Calculated properties

formula & symmetry & case & measured & theory & result \\
\hline
scheelite-type yttrium orthovanadate & I4$_{1}$/a, tetragonal & - & a = 5.032, c = 11.233 Å (powder, synchrotron X-ray diffraction); YVO4 (I41/amd): density = 4.22 g/cm³ (298 K) & DFT-HSE06 & lattice parameter a 5.019 Å; lattice constant c 11.20 Å; density 4.799 g/cc; nearest-neighbor distance averaged over all atoms 1.819 Å; shortest Y–X distance (X in the first shell) 2.354 Å; longest center-to-vertex distance in the Y coordination polyhedron 2.384 Å \\
Dy$_{3}$Li$_{3}$Si$_{2}$Ge & P-62m, hexagonal & - & - & MACE-MPA-0 (machine-learned potential) & E$_{f}$ -0.64 eV per atom \\
zinc metasilicate ilmenite & - & - & ZnSiO3 (C2/c): volume = 11.05 Å³/atom (diffraction) & MACE-MPA-0+D3(BJ) (machine-learned potential) & V/N 9.1 Å³/atom \\
LiNbO3-type ZnSnO3 & R3c & +3.6% uniaxial strain along [1-100], other dimensions held & unstrained ZnSnO3 (R3c): band gap = 3.4 eV & DFT-HSE06 & calculated E$_{g}$ 2.82 eV \\